Within PBE, trigonal CaMn2Sb2 (space group P-3m1, No. 164) (at 6 GPa) is found to have a lattice constant a of 4.285 Å, a lattice constant c of 7.218 Å, a density of 5.693 g/cm³, a mean distance to the nearest neighbour of 2.679 Å, a shortest distance from Mn to its first shell of neighbours of 2.580 Å and a longest distance from Mn to its first shell of neighbours of 2.942 Å. Experiment gives CaMn2Sb2 (P-3m1) at ambient pressure a = 4.536, c = 7.493 Å (single crystal, single-crystal XRD). BaSrIrO4 (space group I4mm) was studied in PBEsol, where its lattice constant a equals 3.945 Å, its lattice constant c equals 12.89 Å, its density equals 7.965 g/cm³, its mean distance to the nearest neighbour equals 2.152 Å, its shortest distance from Ba to its first shell of neighbours equals 2.505 Å and its longest distance from Ba to its first shell of neighbours equals 2.838 Å. orthorhombic K2AgVSe4 (space group Fddd, No. 70) was studied in PBEsol, where its lattice constant a equals 5.871 Å, its lattice constant b equals 13.14 Å, its lattice constant c equals 22.82 Å, its density equals 4.172 g/cm³ and its mean distance to the nearest neighbour equals 2.592 Å. When it is measured, a = 5.972, b = 13.302, c = 23.099 Å (diffraction, on the paper's own axes). Within PBE, hexagonal Ti2PBr (space group P-6m2, No. 187) is found to have a lattice constant a of 3.348 Å, a lattice constant c of 7.046 Å, a density of 5.016 g/cm³, a mean distance to the nearest neighbour of 2.543 Å, a shortest distance from P to its first shell of neighbours of 2.466 Å and a longest distance from P to its first shell of neighbours of 2.466 Å. Within PBE, monoclinic Sr2InSbN4 (space group C2/m, No. 12) (+0.75% biaxial strain in the (001) plane) is found to have a lattice constant a of 11.87 Å, a lattice constant b of 3.484 Å, a lattice constant c of 5.937 Å, a density of 6.447 g/cm³, a mean distance to the nearest neighbour of 2.339 Å and a shortest distance from In to its first shell of neighbours of 2.362 Å. Pt2Ni2SiGe3 (space group Pm) (+1.2% uniaxial strain along [010]) was studied in PBE, where its lattice constant a equals 5.504 Å, its lattice constant b equals 3.657 Å, its lattice constant c equals 6.006 Å, its density equals 10.35 g/cm³, its mean distance to the nearest neighbour equals 2.421 Å and its shortest distance from Si to its first shell of neighbours equals 2.342 Å. Within PBEsol, rhombohedral RuCu4Al10 (space group R-3m, No. 166) (+2.4% biaxial strain in the (0001) plane) is found to have a lattice constant a of 4.155 Å, a lattice constant c of 49.33 Å, a density of 4.223 g/cm³, a mean distance to the nearest neighbour of 2.488 Å, a shortest distance from Cu to its first shell of neighbours of 2.474 Å and a longest distance from Cu to its first shell of neighbours of 2.550 Å. Within PBEsol, orthorhombic TaNbO5 (space group Pmc21, No. 26) (-1.2% biaxial strain in the (010) plane) is found to have a lattice constant a of 3.516 Å, a lattice constant b of 5.683 Å, a lattice constant c of 11.83 Å, a density of 4.973 g/cm³, a mean distance to the nearest neighbour of 1.855 Å and a shortest distance from Ta to its first shell of neighbours of 1.817 Å. Within PBEsol, trigonal CdZn2S3 (space group P3m1, No. 156) (+1.6% biaxial strain in the (0001) plane) is found to have a lattice constant a of 3.946 Å, a lattice constant c of 19.08 Å, a density of 4.381 g/cm³, a mean distance to the nearest neighbour of 2.358 Å, a shortest distance from S to its first shell of neighbours of 2.313 Å and a longest distance from S to its first shell of neighbours of 2.516 Å. hexagonal FeSe (space group P63/mmc, No. 194) (+0.75% biaxial strain in the (0001) plane) was studied in PBE, where its lattice constant a equals 3.856 Å, its lattice constant c equals 4.999 Å, its density equals 6.957 g/cm³, its mean distance to the nearest neighbour equals 2.526 Å, its shortest distance from Fe to its first shell of neighbours equals 2.499 Å and its longest distance from Fe to its first shell of neighbours equals 2.553 Å. When unstrained FeSe (NiAs type, P63/mmc) is measured, a = 3.617, c = 5.88 Å. When unstrained FeSe (hexagonal, P63/mmc) is measured, the density is 6.7 g/cm³ (298 K). In7AlN8 (space group Pm) (-1% biaxial strain in the (001) plane) was studied in r²SCAN, where its lattice constant a equals 5.998 Å, its lattice constant b equals 3.451 Å, its lattice constant c equals 11.38 Å, its density equals 6.644 g/cm³, its mean distance to the nearest neighbour equals 2.079 Å and its shortest distance from In to its first shell of neighbours equals 2.120 Å. cubic V6Ni16GeSi6 (space group Fm-3m, No. 225) was studied in PBE, where its lattice constant a equals 11.08 Å. orthorhombic MnCoPtNi5 (space group Pmmm, No. 47) was studied in PBE, where its lattice constant a equals 3.651 Å, its lattice constant b equals 5.087 Å, its lattice constant c equals 5.107 Å, its density equals 10.55 g/cm³, its mean distance to the nearest neighbour equals 2.530 Å and its shortest distance from Ni to its first shell of neighbours equals 2.517 Å. hexagonal HfSiC2 (space group P63mc, No. 186) was studied in PBEsol, where its lattice constant a equals 3.342 Å, its lattice constant c equals 10.73 Å, its density equals 7.380 g/cm³ and its mean distance to the nearest neighbour equals 1.945 Å. triclinic Li2H6SeSO10 (space group P1, No. 1) (+0.8% biaxial strain in the (010) plane) was studied in PBEsol, where its lattice constant a equals 5.404 Å, its lattice constant b equals 5.454 Å, its lattice constant c equals 7.675 Å, its density equals 2.421 g/cm³, its mean distance to the nearest neighbour equals 1.327 Å and its shortest distance from Se to its first shell of neighbours equals 1.633 Å. monoclinic MoCrO3S3 (space group Pm, No. 6) (at 4.5 GPa) was studied in PBE+D3(BJ), where its lattice constant a equals 4.857 Å, its lattice constant b equals 5.824 Å, its lattice constant c equals 5.211 Å, its density equals 3.664 g/cm³, its mean distance to the nearest neighbour equals 1.855 Å and its shortest distance from S to its first shell of neighbours equals 2.004 Å. tetragonal TaNb4VN6 (space group P4/mmm, No. 123) (at 10 GPa) was studied in PBEsol, where its lattice constant a equals 3.040 Å, its lattice constant c equals 12.90 Å, its density equals 9.574 g/cm³, its mean distance to the nearest neighbour equals 2.106 Å, its shortest distance from Nb to its first shell of neighbours equals 2.088 Å and its longest distance from Nb to its first shell of neighbours equals 2.246 Å. Within PBE+D3(BJ), ZrSnO4 (space group P-3m1) (-0.75% biaxial strain in the (0001) plane) is found to have a lattice constant a of 3.222 Å, a lattice constant c of 9.182 Å, a density of 5.510 g/cm³, a mean distance to the nearest neighbour of 2.111 Å, a shortest distance from Sn to its first shell of neighbours of 2.118 Å and a longest distance from Sn to its first shell of neighbours of 2.118 Å. C15 CaPd2 (at 6 GPa) was studied in PBE, where its lattice constant a equals 7.598 Å, its density equals 7.661 g/cm³, its mean distance to the nearest neighbour equals 2.841 Å, its shortest distance from Ca to its first shell of neighbours equals 3.150 Å, its longest distance from Ca to its first shell of neighbours equals 3.290 Å and its change in volume equals -5.440 %. Experiment gives CaPd2 (C15 Cu2Mg type, Fd-3m) at ambient pressure a = 7.665 Å. VOSe (space group Cmmm) was studied in PBEsol, where its lattice constant a equals 6.418 Å, its lattice constant b equals 8.917 Å, its lattice constant c equals 2.922 Å, its density equals 5.795 g/cm³ and its mean distance to the nearest neighbour equals 2.099 Å. Within r²SCAN, hexagonal Ti3V2Ge3 (space group P63/mcm, No. 193) (+1.6% uniaxial strain along [0001]) is found to have a lattice constant a of 7.418 Å, a lattice constant c of 5.113 Å, a density of 6.317 g/cm³, a mean distance to the nearest neighbour of 2.558 Å, a shortest distance from V to its first shell of neighbours of 2.556 Å and a longest distance from V to its first shell of neighbours of 2.616 Å. Within PBE+U, Fe2MoO6 (space group P42/mnm) is found to have a lattice constant a of 4.678 Å and a lattice constant c of 9.037 Å. Within PBE, hexagonal Na6CS (space group P-6m2, No. 187) is found to have a lattice constant a of 4.830 Å, a lattice constant c of 8.657 Å, a density of 1.728 g/cm³ and a mean distance to the nearest neighbour of 2.670 Å. Within rev-vdW-DF2, ZrSnPtSe6 (space group R3) (-1.6% biaxial strain in the (0001) plane) is found to have a lattice constant a of 6.411 Å, a lattice constant c of 18.56 Å, a density of 6.627 g/cm³, a mean distance to the nearest neighbour of 2.583 Å, a shortest distance from Sn to its first shell of neighbours of 2.704 Å and a longest distance from Sn to its first shell of neighbours of 2.735 Å. monoclinic Ge2Sb2Te5 (space group Cm, No. 8) (-2.4% uniaxial strain along [010]) was studied in PBEsol, where its lattice constant a equals 13.38 Å, its lattice constant b equals 5.863 Å, its lattice constant c equals 9.439 Å, its density equals 6.480 g/cm³, its mean distance to the nearest neighbour equals 2.847 Å and its shortest distance from Ge to its first shell of neighbours equals 2.741 Å. Experimentally, unstrained Ge2Sb2Te5 (trigonal, P-3m1) has a density of 6.35 g/cm³ (single crystal, X-ray density). trigonal InGa2Bi3 (space group P3m1, No. 156) was studied in PBEsol, where its lattice constant a equals 4.560 Å, its lattice constant c equals 11.25 Å, its density equals 7.221 g/cm³, its mean distance to the nearest neighbour equals 2.768 Å, its shortest distance from Bi to its first shell of neighbours equals 2.738 Å and its longest distance from Bi to its first shell of neighbours equals 2.901 Å. Within rev-vdW-DF2, AlB5As6 (space group Amm2) (remark: doubtful) is found to have a lattice constant a of 7.349 Å. rhombohedral perovskite LaAlO3 (-1% biaxial strain in the (0001) plane) was studied in PBEsol, where its lattice constant a equals 5.299 Å, its lattice constant c equals 13.11 Å, its density equals 6.684 g/cm³, its mean distance to the nearest neighbour equals 2.006 Å, its shortest distance from Al to its first shell of neighbours equals 1.887 Å and its longest distance from Al to its first shell of neighbours equals 1.887 Å. As measured, unstrained LaAlO3 (perovskite, R-3c) has a density of 6.532 g/cm³ (from unit-cell volume). As measured, unstrained LaAlO3 (pseudocubic, R-3c) has a = 3.788 Å (single crystal, pseudocubic cell). Within PBEsol, M'-type YTaO4 (+0.5% biaxial strain in the (100) plane) is found to have a lattice constant a of 5.088 Å, a lattice constant b of 5.449 Å, a lattice constant c of 5.313 Å, a density of 7.580 g/cm³, a mean distance to the nearest neighbour of 1.980 Å and a shortest distance from Ta to its first shell of neighbours of 1.876 Å. When YTaO4 (M' monoclinic, P2/c) is measured, a = 5.295, b = 5.46, c = 5.108 Å (300 K, P2/a setting, powder XRD, on the paper's own axes) and the density is 7.55 g/cm³ (lightly doped phosphor). monoclinic Na2AgBi3S6 (space group C2/m, No. 12) (+0.5% biaxial strain in the (001) plane) was studied in PBE, where its lattice constant a equals 21.08 Å, its lattice constant b equals 4.074 Å, its lattice constant c equals 7.095 Å, its density equals 5.624 g/cm³, its mean distance to the nearest neighbour equals 2.838 Å and its shortest distance from Na to its first shell of neighbours equals 2.912 Å. Within PBEsol, cubic perovskite BaRuO3 (at 4 GPa) is found to have a lattice constant a of 3.944 Å, a density of 7.753 g/cm³ and a mean distance to the nearest neighbour of 2.135 Å. Measurements on BaRuO3 (Pm-3m) at ambient pressure find a = 4.006 Å (powder X-ray diffraction). Within PBE+U, orthorhombic Gd3Co3Ga (space group Cmcm, No. 63) is found to have a lattice constant a of 4.162 Å, a lattice constant b of 10.09 Å and a lattice constant c of 13.02 Å. In experiments on it, a = 4.119, b = 10.08, c = 13.14 Å (on the paper's own axes).